orthorhombic ordered BaCaZn0.5Cd0.5S3 (No. 38) by hybrid DFT (HSE06) → computed bandgap energy 3.21 eV
rhombohedral CuScSi2O6 (No. 155) by hybrid DFT (HSE06) → computed bandgap energy 3.02 eV
Sb2Se3 (P21/m) by hybrid DFT (HSE06) → computed bandgap energy 0.57 eV [measured: Sb2Se3 (Pnma): band gap 1.2 eV (300 K)]
tetragonal CaMgAgAlS4 (No. 82) by GW (G0W0@r2SCAN) → computed bandgap energy 3.74 eV
orthorhombic Zr2MoSi6 (No. 21) by hybrid DFT (HSE06) → computed bandgap energy 0.00 eV
chalcopyrite silver aluminum selenide by hybrid DFT (HSE06) → computed bandgap energy 2.32 eV [measured: band gap 2.55 eV]
orthorhombic YCuSSe (No. 35) by DD-r2SCANH → computed bandgap energy 2.10 eV
hexagonal HfAl2 (No. 191), constrained to the YAl2 lattice by hybrid DFT (HSE06) → computed bandgap energy 0.00 eV
trigonal MgHg2Zn3Te6 (No. 156), -3.6% [0001] uniaxial strain by DFT (r2SCAN) → computed bandgap energy 0.83 eV
Lu2C3N6 (C2/m), on the lattice of Y2C3N6 by hybrid DFT (HSE06) → computed bandgap energy 3.64 eV
WC-type ZrS (P-6m2), -2% biaxial strain in the (10-10) plane by HISS (remark: doubtful) → computed bandgap energy 0.20 eV [measured: unstrained ZrS (NaCl type, Fm-3m): band gap 0 eV (a metal, no gap)]
trigonal SnGe2 (No. 164), (0001)-plane biaxial strain: +1%, cell clamped out of plane by BEEF-vdW → computed bandgap energy 0.00 eV
rhombohedral ordered ZrPtGe0.5Sn0.5 (No. 160) by DFT-PBEsol → computed bandgap energy 1.07 eV
ZrSn2S4Se2 (P3m1), +3% uniaxial strain along [11-20] by r2SCAN+D3(BJ) → computed bandgap energy 0.85 eV
orthorhombic boron nitride (BN) (No. 42) by GW (G0W0@HSE06) → computed bandgap energy 5.47 eV [measured: BN (phase not stated): band gap 6.4 eV (300 K, indirect)]
monoclinic Sr2TeBr2 (No. 12) by HSE06+D3(BJ) → computed bandgap energy 3.58 eV